cubic TaC | vdW-DF-cx | incompressibility: 341 GPa; vs lab value: bulk modulus = 344 GPa (room-temperature experiment of Brown et al. 1966)
cubic MnPd2Sb [Pm-3m] | GGA-PBEsol | magnetization M: 1.08 μ_B/atom; vs lab value: MnPd2Sb (Fm-3m): saturation moment per atom = 1.1 μB (powder)
tetragonal Pb2ZrSnO6 [P4/mmm], 4 GPa | LDA | computed smallest valence-to-conduction band gap at the same k-point: 2.401 eV
tetragonal Ba2MnFeO6 [P4/mmm] | PET-OMat-S (machine-learned potential) | incompressibility: 114 GPa
tetragonal BaRuO2Se [P4/mmm], 15 GPa | GGA-PBEsol (remark: doubtful) | maximum local spin moment: 0.751 μ_B
In3Ga2P2As3 [R3m], at 3 GPa | r²SCAN | relative volume change: -4.038 %
orthorhombic Na2PtO2 [Immm], +1.2% biaxial strain parallel to (001) | GGA-PBE | strain energy Es: 1.869 meV/atom | average in-plane stress (tensile positive): 1.944 GPa
monoclinic ordered W0.25Mo0.75O3 [Pm], +1.2% biaxial strain parallel to (001) | GGA-PBEsol | computed smallest valence-to-conduction band gap at the same k-point: 2.374 eV
orthorhombic SnPbGe2 [Pmm2] | r²SCAN | frequency of the lowest Γ-point optical mode (negative values denote imaginary frequencies): 35.65 cm^-1
Ni3Au [Pm-3m] | GGA-PBEsol | magnetization M: 0.41 μ_B/atom; vs lab value: Ni0.75Au0.25 (alloy, Fm-3m): saturation moment per atom = 0.32 μB (quenched solid solution, from saturation magnetisation extrapolated to 0 K)
trigonal SnBi4Te7 [P-3m1], +2.4% biaxial strain parallel to (0001) | rev-vdW-DF2 | volume: 35.0 Å³ per atom
orthorhombic Ta2O5 [Cmmm], -0.5% biaxial strain parallel to (001) | mBJ (remark: doubtful) | hole eff. mass (directional harmonic avg.): 2.748 m_e
galena (PbS), uniaxial [110] strain of +3% | GGA-PBEsol | volume: 26.0 Å³ per atom; vs lab value: unstrained PbS (Fm-3m): volume = 26.15 Å³/atom (diffraction)
tetragonal Pb2SrF6 [I4/mmm] | GGA-PBE | volume: 18.6 Å³ per atom
trigonal Ga2AlP3 [P3m1] | GW (G₀W₀@PBE) | computed smallest valence-to-conduction band gap at the same k-point: 2.613 eV
monoclinic InVN2Cl2 [Cm], -2% biaxial strain parallel to (100) | PBE+rVV10L | computed energy gap: 1.35 eV